DFT results

compound & symmetry & case & theory & computed band gap [eV] & measured \\
\hline
BiTeCl & P4/nmm, No. 129 & - & DFT-HSE06 & 1.00 & BiTeCl (P63mc): band gap 0.77 eV (an absorption edge that doping may raise slightly, at 5 K, by infrared transmission, on thin flakes) \\
MgZn$_3$Te$_4$ & I-42m, No. 121 & - & r2SCAN+rVV10 & 2.01 & MgZn3Te4 (alloy, F-43m): band gap 2.4 eV (UV-vis-NIR transmittance) \\
RbNbF$_6$ & Fm-3m, No. 225 & - & DFT-HSE06 & 7.78 & - \\
Li$_2$BeF$_4$ & Fd-3m, No. 227 & - & DFT-HSE06 & 11.39 & - \\
BaTl2Pb & P4/mmm & no spin & r2SCAN+rVV10 & 0.00 & - \\
CsAu$_3$Se$_2$ & P-3m1, No. 164 & - & DFT-HSE06 & 2.72 & - \\
Na$_2$C$_2$ & I4$_1$/acd, No. 142 & - & DD-r2SCANH & 6.68 & - \\
MoBr$_3$ & P6$_3$/mcm, No. 193 & - & r2SCAN+U & 3.27 & - \\
Na3Al(BO3)2 & P-3m1 & - & DD-RSH-CAM & 7.41 & - \\
Ba$_2$NiRhO$_6$ & Fm-3m, No. 225 & - & DFT-HSE06 & 1.10 & - \\
BiFeO3 & P63/mmc & - & r2SCAN+U & 1.65 & - \\
YMnNi$_4$ & Cmmm, No. 65 & - & DFT-r2SCAN & 0.00 & - \\
LiNbSe2 & P31m & - & DFT-HSE06 & 1.23 & - \\
Ca$_3$NF$_3$ & Pm-3m, No. 221 & - & DFT-HSE06 & 3.37 & - \\
Li2CoS2 & P42/nmc & - & r2SCAN+rVV10 & 1.19 & - \\
Ta$_2$WCP & Cmcm, No. 63 & - & DFT-r2SCAN & 0.00 & - \\
3R-GaSe & - & - & DFT-HSE06 & 1.61 & band gap 2.01 eV (295 K, photoluminescence peak) \\
Rb$_2$AgBSe$_4$ & Cm, No. 8 & - & r2SCAN+rVV10 & 1.30 & - \\
CsRb2F6 & P-3m1 & - & PBE0 & 4.93 & - \\
BaThO$_3$ & Pnma, No. 62 & - & DFT-HSE06 & 4.66 & - \\
AgTiF$_6$ & P-1, No. 2 & - & DFT-PBE & 0.68 & - \\
NaLuSe$_2$ & R-3m, No. 166 & - & DD-r2SCANH with spin-orbit coupling & 3.11 & - \\
KBaP5 & Imm2 & - & DFT-HSE06 & 0.00 & - \\
Cs$_2$HgCl$_4$ & I4/mmm, No. 139 & - & evGW0 & 3.19 & - \\
YbVO$_4$ & F-43m, No. 216 & - & DFT (LDA) & 0.00 & YbVO4 (I41/amd): band gap 3.79 eV (optical absorption) \\
Ra$_2$CaBr$_6$ & P2$_1$/c, No. 14 & - & DFT-HSE06 & 5.44 & - \\
K$_3$BeH$_5$ & I4/mcm, No. 140 & - & r2SCAN+rVV10 & 4.29 & - \\
NaTa3O8 & Ibam & - & GW (G₀W₀@r2SCAN) & 4.52 & - \\
Zn$_2$(BO$_3$)(OH) & P2$_1$, No. 4 & - & DFT-HSE06 & 4.96 & band gap 5.33 eV (powder, 295 K, diffuse reflectance) \\
Hg$_3$Te$_2$S & Imm2, No. 44 & - & HSEsol & 0.00 & - \\
Bi$_2$O$_3$ & Pnma, No. 62 & - & DFT-r2SCAN & 2.33 & Bi2O3 (phase not stated): band gap 2.8 eV (n-type) \\
LaAgNb$_2$O$_7$ & I-4m2, No. 119 & - & DFT-HSE06 & 2.63 & - \\